{"formula": "antimony tetroxide (SbO2)", "sg": "Pnna", "lab value": "SbO2 (Pna21): band gap = 3.26 eV (powder, UV-vis absorption at room temperature)", "xc": "DFT-HSE06", "computed lowest direct bandgap [eV]": 3.37}
{"formula": "CdAg2Lu2Se5", "sg": "C2/m", "xc": "DFT-HSE06", "computed lowest direct bandgap [eV]": 2.34}